When YRu₂Ga₂C (space group P4/mmm) is calculated with PET-OMat-S (machine-learned potential), the bulk elastic modulus is 156 GPa.
When NaYRuH6 (space group F-43m) is calculated with PBE0, the bulk elastic modulus is 72 GPa.
We ran PBEsol on In2GaAsBi2 (space group Cm) and found that its bulk elastic modulus is 53 GPa.
We ran PET-OMAD-S (machine-learned potential) on TiNbAlC (space group P6₃mc) and found that its bulk elastic modulus is 147 GPa. In experiments on TiNbAlC (alloy, P63/mmc), the bulk modulus is 183 GPa (synchrotron XRD in diamond anvil cell).